Simulation summary

zinc-blende BP(110) surface, 9.6-Å-thick slab
functional: HSE06@PBE
electron affinity: 4.70 eV

gallium aluminum phosphide (Ga4AlP5) [Imm2, No. 44], (100) slab, 3.9-Å-thick slab
functional: HSE06@PBE
calculated band gap: 2.71 eV

indium gallium phosphide (InGaP2) [P3m1, No. 156], (11-20) slab, 4.0-Å-thick slab
functional: GGA-PBE
ionization potential: 5.66 eV

rubidium sulfide (Rb2S3) [Cmc21, No. 36]
functional: GGA-PBE
lattice constant a: 7.565 Å
lattice constant b: 10.69 Å
lattice constant c: 7.942 Å
density: 2.762 g/cm³
mean distance to the nearest neighbour: 2.591 Å
shortest distance between two atoms: 2.105 Å
experiment: a = 7.513, b = 10.375, c = 7.769 Å (diffraction, on the paper's own axes), density = 2.68 g/cm³

aluminum boride (AlB2) [P6/mmm, No. 191], (11-20) slab, 6.0-Å-thick slab
functional: GGA-PBEsol
calculated band gap: 0.00 eV

Al2Ga2AsPSb2 [Pm], neutral Sb vacancy (site 2 of 2), 32-atom cell
functional: GGA-PBE
calculated gap between filled and empty levels: 0.000 eV

PbBrI [R3m, No. 160]
functional: vdW-DF-cx
calculated band gap: 2.38 eV

beta-cristobalite SiO2(110) surface [I-42d, No. 122], 7.1-Å-thick slab
functional: r²SCAN
remark: doubtful: it includes the strain energy of another functional's geometry
surface energy: 2.14 J/m²
experiment: SiO2 (phase not stated): mean surface energy = 0.287 J/m² (surface free energy in vacuo)

YSc4Al2N7 [Cm]
functional: GGA-PBE
remark: doubtful: it includes the strain energy of another functional's geometry
formation energy: -1.55 eV per atom

gallium aluminum selenide (GaAlSe3) [R32, No. 155]
functional: GGA-PBE
remark: doubtful
elastic constant C44: 20.70 GPa
Poisson's ratio (Hill average): 0.326
longitudinal speed of sound in a polycrystal: 4.532 km/s
transverse speed of sound in a polycrystal: 2.303 km/s
elastic Debye temperature: 275.4 K

HfZrTiGeO8 [I-4, No. 82], neutral Li interstitial (Li(i)), calculated in a cell of 24 atoms
functional: GGA-PBEsol
remark: doubtful
net spin moment of the cell: 0.999 μB
largest spin moment on one atom: 0.385 μB

ZnSnSb2 [R3m]
functional: MACE-MPA-0 (machine-learned potential)
formation energy: -0.03 eV per atom

β-Ge3N4(0001) surface [P63/m, No. 176], 7.7-Å-thick slab
functional: GGA-PBE
electron affinity: 5.07 eV

thallium indium sulfide (TlInS2) [I222, No. 23]
functional: HSE06@PBE
calculated band gap: 1.04 eV
experiment: TlInS2 (C2/c): band gap = 2.2 eV (indirect)

intermetallic Li3Ga2(0001) surface [R-3m, No. 166], 18.4-Å-thick slab
functional: LDA
work function: 4.25 eV

intermetallic NbRu2Al [Fm-3m, No. 225], neutral Ru on the Al site (Ru(Al)), calculated in a cell of 32 atoms
functional: GGA-PBEsol
density of states within about 0.4 eV of the Fermi level: 0.351 states/eV per atom

Pb4SSeTe2 [Pmm2, No. 25]
functional: rev-vdW-DF2
hole mass (harmonic mean over directions): 0.110 m_e

Pd [Fm-3m], (111) surface, 4.6 Å film
functional: revPBE
remark: doubtful: it includes the strain energy of another functional's geometry
surface energy: 1.15 J/m²
experiment: Pd (fcc, Fm-3m): mean surface energy = 2.1 J/m²

IrPtGe2 [Pmn21]
functional: MACE-MPA-0 (machine-learned potential)
volume: 16.3 Å³ per atom

AlZr [P-6m2], (11-20) surface, 7.7 Å film
functional: SevenNet-0 (machine-learned potential)
surface energy: 1.49 J/m²

YCI [C2/m], sheet, 2 layers
functional: PBE+D3(BJ)
work function: 4.36 eV

ceria (CeO2) [Fm-3m], neutral Cu interstitial, 24-atom cell
functional: HSE06
calculated widest gap near the Fermi level: 2.420 eV
calculated gap between filled and empty levels: 0.231 eV
net spin moment of the cell: 0.998 μB
largest spin moment on one atom: 0.146 μB
experiment: undoped CeO2 (Fm-3m): band gap = 3.2 eV (approximate value)

TiPt3SSe7 [Pm, No. 6], substitutional Cl on the Se site (Cl(Se)) (site 2 of 7), 1 out of 14
functional: GGA-PBE
remark: doubtful: it includes the strain energy of another functional's geometry
substitution energy: 0.60 eV

Hf2SSe2Te [Cm, No. 8]
functional: PBE+D3(BJ)
mean spacing of the layers: 6.270 Å